Computed values

With HSE06, we obtain for a slab cut parallel to the (010) plane of Zr₃Fe₂Si₄ (≈8-Å-thick layer, indices in the ordered crystal's lattice basis) a calculated E_g of 0.00 eV.
With HISS, we obtain for Ni₂CoFe (space group P3̄m1) (remark: doubtful: the run may have ended in a false, metastable or unconverged electronic or spin state) a net magnetization of 1.59 μ_B/atom.
Calculations on a neutral aluminum vacancy defect (next to 12 Al) in Al₄CuCo (space group P3m1) (24-atom host supercell) with PBEsol (remark: doubtful) yield a total magnetic moment per cell of 2.632 Bohr magnetons.
With vdW-DF3-opt2, we obtain for a niobium-for-silicon substitution in fluorite-type CoSi₂ (space group Fm3̄m) (1-in-16 replacement) a density of electronic states g(E) within roughly 0.4 eV on either side of the Fermi level of 0.390 states/eV per atom.
With PET-OMat-S (machine-learned potential), we obtain for a cobalt-for-aluminum substitution in B20 AlPd (1-in-16 replacement) a substitution energy of 2.34 eV.
With SevenNet-l3i5 (machine-learned potential), we obtain for the (112̄0) surface plane of AgNiF₂ (space group R3̄m) (film 5.8 angstroms in thickness) a surface energy σ of 0.67 J/m2.
Calculations on a hafnium-for-zirconium substitution in AuZr₂Ge₂ (space group P4/mbm) (1-in-12 replacement) with HSE06 yield a density of electronic states g(E) within roughly 0.4 eV on either side of the Fermi level of 0.312 states/eV per atom.
With PBEsol, we obtain for the (101) surface of Ga2SnBi2 (space group I4/mmm) (7.5 Å film) an electron work function of 4.10 eV.
Calculations on the (100) surface plane of Ga₃CuIr₄ (space group I4/mmm) (film 8.5 angstroms in thickness) with r2SCAN yield a surface energy σ of 1.86 J/m2.
With r2SCAN, we obtain for the (101) surface plane of Zn₂Hf₃ (space group P4/mmm) (film 6.3 angstroms in thickness) a surface energy σ of 2.04 J/m2.
With HSE06, we obtain for a sulfur-for-arsenic substitution in AlIn₃AsSb₃ (space group P3m1) (1-in-4 replacement) a substitution energy of 0.16 eV.
With HISS, we obtain for a neutral indium vacancy defect (site 8 of 8) in In₈P₃As₄Sb (space group R3m) (48-atom host supercell) (remark: doubtful: the moment doesn't fit the electron count, so bands are partly filled on this k-mesh) a calculated largest energy gap near the Fermi level of 0.528 eV, a calculated ε(lowest unoccupied) − ε(highest occupied) of 0.000 eV, a total magnetic moment per cell of 2 Bohr magnetons and a maximum site-projected spin moment of 0.576 Bohr magnetons.
With N12, we obtain for a neutral rhodium vacancy defect (next to 12 Rh) in Rh₇Mo (space group Fm3̄m) (32-atom host supercell) a density of electronic states g(E) within roughly 0.4 eV on either side of the Fermi level of 1.232 states/eV per atom.
With HSE06, we obtain for the (100) surface of HfIrGe (space group Pnma) (6.5 Å film) a density of electronic states g(E) within roughly 0.2 eV on either side of the Fermi level of 0.315 states/eV per atom.
Calculations on the (010) surface plane of PdBaO₃ (space group C2/m) (film 11.3 angstroms in thickness) with r²SCAN+D3(BJ) yield a calculated minimum direct band gap of 1.435 eV.
With PBEsol, we obtain for the (110) surface plane of CdTe (space group Pbca) (film 9.0 angstroms in thickness) a surface energy σ of 0.31 J/m2.
Calculations on Mg2TaPt3 (space group P4/mmm) with r²SCAN+SOC yield a calculated E_g of 0.00 eV.
With HSE06, we obtain for a germanium-for-tin substitution (site 3 of 3) in Sn₄AlAg₃Ca₂ (space group C222) (1-in-12 replacement) a density of electronic states g(E) within roughly 0.4 eV on either side of the Fermi level of 0.183 states/eV per atom.
Calculations on Al₄GaP₂As₃ (space group R3m) with r²SCAN+SOC yield an electron effective mass of 0.34 m_0.
With r2SCAN, we obtain for Al₃MnSc₄ (space group P4/mmm) a density of electronic states g(E) within roughly 0.4 eV on either side of the Fermi level of 0.599 states/eV per atom, a spin polarization near the Fermi level of -23.87 % and a maximum site-projected spin moment of 3.721 Bohr magnetons.
With r2SCAN, we obtain for TiNb2Mo3 (space group P4/mmm) a density of electronic states g(E) within roughly 0.2 eV on either side of the Fermi level of 1.090 states/eV per atom.
Calculations on the (110) surface plane of Ni₂MnSc₃ (space group P4/mmm) (film 8.8 angstroms in thickness) with r2SCAN yield a net magnetization of 0.55 μ_B/atom.
With PBEsol, we obtain for a magnesium-for-silicon substitution in AlCo₂Si₂ (space group P3̄m1) (16.7% Mg-doped) a density of electronic states g(E) within roughly 0.4 eV on either side of the Fermi level of 0.543 states/eV per atom.
Calculations on the (010) surface of NaAuSe2 (space group P21/c) (12.5 Å film) with vdW-DF-cx (remark: doubtful: it includes the strain energy of another functional's geometry) yield a surface energy σ of 0.85 J/m2.
With optB88-vdW, we obtain for a slab cut parallel to the (001) plane of Ga₂La₃Ge₄ (~8 Å thick, indexed on the ordered crystal's axes, outermost Ga replaced by Zn) an electron work function of 3.83 eV.
With LDA, we obtain for a chlorine-for-bromine substitution in Cu₂Ca₃O₄Br₂ (space group I4/mmm) (10% Cl-doped) a density of electronic states g(E) within roughly 0.4 eV on either side of the Fermi level of 0.145 states/eV per atom.
With r2SCAN, we obtain for an antimony substitutional in bcc Fe (space group Im3̄m) (1-in-32 replacement) (remark: doubtful: it includes the strain energy of another functional's geometry) a substitution energy of -0.15 eV.
Calculations on In₃AsS₃ (space group Cm) with PBEsol yield an elastic Debye temperature θ_D of 187.4 K.
With r2SCAN, we obtain for the (100) surface of Ir4Pt5 (space group I4/mmm) (16.5 Å film) an avg. NN distance r_NN of 2.656 Å, a film thickness (nucleus to nucleus) of 14.94 Å and a smallest interatomic separation of 2.537 Å.
With r2SCAN, we obtain for a sulfur-for-oxygen substitution (site 3 of 3) in β-Lu₂Si₂O₇ (1-in-28 replacement) (remark: doubtful: the cell isn't fully relaxed) a calculated largest energy gap near the Fermi level of 4.556 eV and a calculated ε(lowest unoccupied) − ε(highest occupied) of 4.556 eV. Experimentally, undoped Lu2Si2O7 (C2/m) has an optical gap of 7.15 eV (10 K, exciton peak in synchrotron VUV luminescence excitation).
Calculations on Sc₂Se₃ (space group C2/m) with HSE06 yield a calculated largest energy gap near the Fermi level of 1.423 eV and a calculated ε(lowest unoccupied) − ε(highest occupied) of 1.423 eV. When Sc2Se3 (Fddd) is measured, the band gap is 2.13 eV.
With r²SCAN+D3(BJ), we obtain for neutral antisite strontium on the bismuth sublattice in Bi₂Sr₃Se₆ (space group R3̄m) (33-atom host supercell) a calculated largest energy gap near the Fermi level of 0.942 eV and a calculated ε(lowest unoccupied) − ε(highest occupied) of 0.000 eV.